Simulation summary

Compound & Space group & Case & Functional & Remark & Result & expt. \\
\hline
HfZrN$_2$ & P-6m2 & neutral Zr-site vacancy, 36-atom simulation cell & PBE & - & mean outward NN displacement Δr around the defect 0.095 Å; maximum atomic displacement in the host lattice 0.097 Å & - \\
rutile-type IrO$_2$ & - & - & PBE & - & mean atomic volume 11 Å3/atom & volume = 10.68 Å³/atom (diffraction) \\
GeSi$_3$C$_3$Sn & P3m1 & Ga incorporated on the Ge sublattice, 1/4 substitution & LDA & doubtful & near-Fermi-level density of states (DOS, window half-width ≈ 0.4 eV) 0.138 states/eV per atom & - \\
Ta$_2$O$_5$ & Pmmn & (010) surface plane, 6.5-Å-thick slab & PBEsol & - & electron affinity 3.8 eV & Ta2O5 (phase not stated): electron affinity = 3.3 eV \\
tungsten hafnium molybdenum selenide (W₂HfMoSe₈) & P1 & - & rev-vdW-DF2 & - & mean atomic volume 21 Å3/atom & - \\
ScCuSi & P-62m & - & vdW-DF2 & - & near-Fermi-level density of states (DOS, window half-width ≈ 0.4 eV) 0.258 states/eV per atom & - \\
PtSeTe & P3m1 & 2D sheet, 5-layer-thick film & optB88-vdW & - & near-Fermi-level density of states (DOS, window half-width ≈ 0.2 eV) 0.298 states/eV per atom & - \\
ScVNO & R3m & - & PET-OMAD-S (machine-learned potential) & - & mean atomic volume 10 Å3/atom & - \\